| crystal | symmetry | theory | volume per atom [Å^3/atom] | measured |
|---|---|---|---|---|
| YVO4 | I41/amd | MACE-MPA-0 (machine-learned potential) | 14 | volume 13.28 Å³/atom (diffraction) |